Computed values

When monoclinic Na₂CoGaO₄ (space group C2/m) (uniaxially strained by +2.4% along [010]) is calculated with HSE03, the calculated electronic band gap is 3.97 eV.
We ran PBE on Fe5GaC2 (space group I4/mcm) and found that its net spin moment is 1.06 Bohr magnetons per atom.
We ran GFN1-xTB (tight binding) on rhombohedral SnGe₃ (space group R3m) (under biaxial strain of -0.5% in the (0001) plane) and found that its energy relative to the unstrained structure is 0.487 meV/atom and its ⟨σ∥⟩ (tension positive) is -0.571 GPa.
When tetragonal MnN (space group I-4m2) is calculated with r2SCAN, the N(E) within ~0.4 eV of EF is 0.639 states/eV per atom and the maximum site-projected spin moment is 2.658 Bohr magnetons. Experiment gives MnN (theta-MnN, tetragonally distorted NaCl type, I4/mmm) an ordered moment of 3.3 μB (for Mn, 300 K, neutron powder diffraction).
When Y3InN4 (space group I4/mmm) is calculated with PBEsol, the cell volume per atom is 14.0 Å3/atom.
We ran optB86b-vdW on trigonal Zr₃Mo₃C₂N₄ (space group P3m1) and found that its N(E) within ~0.4 eV of EF is 0.454 states/eV per atom.
When cuprite (Cu₂O) (3 GPa) is calculated with rigid-ion Morse (force field), the cell volume per atom is 12.7 Å3/atom. In the lab, Cu2O (Pn-3m) at ambient pressure shows a volume of 12.96 Å³/atom (diffraction).
We ran r2SCAN on 1T-HfS2 (space group P-3m1) (-1.5% biaxial strain in the (0001) plane) and found that its me* is 0.52 m_e.